- GaO$_4$Sr$_2$ (I4/mmm): AM05 volume 14 Å³/atom
- AgO$_3$Se (P2$_1$/m): GGA-PBEsol (remark: doubtful) mean electronic relative permittivity 7.735, long-wavelength refractive index (mean over directions) 2.781
- Mg$_2$PtSn (P4/mmm): GGA-PBEsol density of states within about 0.2 eV of the Fermi level 0.391 states/eV per atom, Drude plasma energy (mean over directions) 7.819 eV, Drude plasma energy (in the basal plane) 8.293 eV, Drude plasma energy (along c) 6.775 eV, resistivity times mean free path, ρλ (mean over directions) 9.443 10⁻¹⁶ Ω m², resistivity times mean free path, ρλ (in the basal plane) 8.557 10⁻¹⁶ Ω m²
- Pd3Au (I4/mmm), -0.75% biaxial strain in the (100) plane: r²SCAN volume 16 Å³/atom
- Sc4BiSb3Te4 (I4mm): vdW-DF-C09 (remark: doubtful: it includes the strain energy of another functional's geometry) formation energy -0.8 eV/atom
- BeMgTe$_4$Zn$_2$ (P3m1): r2SCAN+D3(BJ)-ATM lowest optical phonon at the zone centre (negative if imaginary) 33.34 cm⁻¹, mean electronic relative permittivity 6.732, long-wavelength refractive index (mean over directions) 2.595, birefringence (extraordinary less ordinary index) 0.005
- BrCaNSr (P$\bar{3}$m1), at the lattice parameters of SrCaNI: SG4 (remark: without LO-TO splitting) highest zone-center phonon frequency 422 cm-1
- K4SeSO6 (P3m1): GGA-PBEsol volume 18 Å³/atom
- Ag$_3$Ni$_2$Ti$_3$ (P$\bar{6}$2m): optPBE-vdW density of states within about 0.2 eV of the Fermi level 0.965 states/eV per atom
- La$_2$Mn$_2$O$_3$Te$_2$ (I4/mmm), biaxial ε$_∥$ = -2.4%, (100) plane: HSE calculated smallest direct gap 2.177 eV, energy relative to the unstrained cell 9.656 meV/atom, mean in-plane stress, positive in tension -3.298 GPa
- AlF$_6$Rh (R$\bar{3}$), +3% strain applied along the [1$\bar{1}$00] axis: r²SCAN lattice constant c 12.96 Å, density 4.460 g/cm³, mean distance to the nearest neighbour 1.830 Å, shortest distance from F to its first shell of neighbours 1.804 Å, longest distance from F to its first shell of neighbours 1.985 Å, mean transverse strain -0.424 %
- β-strontium carbodiimide (R$\bar{3}$m): r²SCAN lattice constant a 3.975 Å, lattice constant c 15.13 Å, density 3.072 g/cm³, mean distance to the nearest neighbour 1.582 Å, mean distance from Sr to its 6 nearest neighbours 2.632 Å; vs observed: a = 3.973, c = 15.028 Å (293 K, diffraction)
- lithium hexafluorostannate (P$\bar{3}$1m): r²SCAN mean lattice thermal conductivity at 300 K 5.016 W/(m K), lattice thermal conductivity along the c axis at 300 K 6.236 W/(m K), mean lattice thermal conductivity at 300 K with a single isotope of each element 5.039 W/(m K)
- Ag$_2$BaSi$_2$ (I4/mmm), biaxial ε$_∥$ = -2%, (110) plane: PET-OMat-S (machine-learned potential) energy relative to the unstrained cell 6.026 meV/atom, mean in-plane stress, positive in tension -2.244 GPa
- Ca$_2$Hf$_3$O$_8$ (C2/m): HSE06+BSE binding energy of the lowest direct exciton 0.805 eV, energy of the lowest bright exciton 5.236 eV, refractive index at 589 nm with excitons 2.011
- MoNb$_2$RhRu$_4$ (P4/mmm): MACE-MPA-0 (machine-learned potential) lowest optical phonon at the zone centre (negative if imaginary) 57.21 cm⁻¹